formula, symmetry, system, theory, remark, result, experiment
sodium trifluoromanganate, Pnma, -, B3LYP, -, spin magnetic moment of Mn 4.25 μB, -
RbSc(SeO3)2, P63mc, -, BLYP, -, atomic volume 18.6 Å^3/atom, "volume 16.57 Å³/atom (298 K, diffraction)"
C14 ScFe2, P63/mmc, -, HSEsol, -, unit-cell edge length a 5.063 Å; c 8.135 Å, "a = 4.974, c = 8.135 Å (300 K, powder XRD)"
half-Heusler HfPdSn, -, -, HSE06+D3, -, formation energy -0.90 eV/atom, -
trirutile zinc antimonate, -, -, PBE0, -, calculated smallest direct gap 3.58 eV, "optical gap 3.38 eV (the weak onset of a forbidden direct transition, at an unstated temperature, from a Tauc plot, on a single crystal)"
zinc-blende CuCl, F-43m, -, r2SCAN meta-GGA, from a repeat of the vibrations alone, zone-center transverse-optic mode frequency ωTO 153 cm-1, "zone-centre TO phonon 20.2 meV, or 163 cm⁻¹ (zincblende, 4 K)"
LiBa4Ga5Se12, P-421c, cell and ions relaxed in r2SCAN+rVV10, r2SCANh, -, calculated smallest direct gap 3.04 eV, -
α-GeTe, R3m, -, DFT-LDA, -, formation energy -0.09 eV/atom, formation enthalpy -33.5 kJ/mol
ScAg2, I4/mmm, -, AM05, -, formation energy -0.33 eV/atom, -
LiOH, P4/nmm, -, r2SCAN+D3, -, formation energy -1.67 eV/atom, "formation enthalpy -1.683 eV/atom (tetragonal, 298 K)"
rock-salt calcium monoselenide, Fm-3m, cell and ions relaxed in r2SCAN+rVV10, HSE06 hybrid DFT, -, calculated energy gap 2.98 eV, "band gap 3.85 eV (NaCl structure, 2 K, indirect, X-Gamma)"
LiH, Fm-3m, on the r2SCAN structure, r2SCAN with independent particles and HSE06's gap, -, optical dielectric constant 3.67, electronic permittivity 3.61
penroseite (nickel diselenide), -, -, r2SCAN-L, -, spin magnetic moment of Ni 0.00 μB, -
cobalt triphosphide, Im-3, -, DFT (PBE), -, unit-cell edge length a 7.725 Å, "a = 7.707 Å (skutterudite, 298 K)"
alpha-potassium hydrogen fluoride, -, -, PBE0, the highest of several in any direction, νLO(Γ) 1697 cm-1, -
CrB-type niobium monoboride, -, -, revPBE+D3, -, atomic volume 11.0 Å^3/atom, volume 11.39 Å³/atom (diffraction)
perovskite MgNi3C, -, -, RPBE, -, atomic volume 11.4 Å^3/atom, -
chromium(III) oxide chloride, Pmmn, -, DFT (PBE), -, spin magnetic moment of Cr 2.37 μB, -
dimagnesium silicide, Fm-3m, -, DFT (PBEsol), -, zone-center transverse-optic mode frequency ωTO 280 cm-1, "zone-centre TO phonon 267 cm⁻¹ (fluorite, infrared-active F1u mode)"
D019 yttrium trialuminide, P63/mmc, -, HSE06 hybrid DFT, -, formation energy -0.49 eV/atom, "formation enthalpy -185.6 kJ/mol, or -0.4809 eV/atom (Calvet calorimetry)"
KZn4(BO3)3, P2/c, -, rVV10, -, atomic volume 12.9 Å^3/atom, volume 12.70 Å³/atom (diffraction)
dilithium tetraborate, I41cd, -, B3LYP, -, stiffness matrix element C33 44.2 GPa; stiffness matrix element C44 58.2 GPa; stiffness matrix element C66 56.9 GPa, "C33 53.9 GPa (single crystal), C44 57.8 GPa (single crystal, 298 K), C66 46.4 GPa (tetragonal)"
Li2EuGeS4, I-42m, -, r2SCAN+rVV10, in its own antiferromagnetic order, magnetic moment per atom 0.00 μB/atom, -
Th2Se5, Pbcn, -, "r2SCAN, corrected for spin-orbit coupling", -, calculated energy gap 1.01 eV, -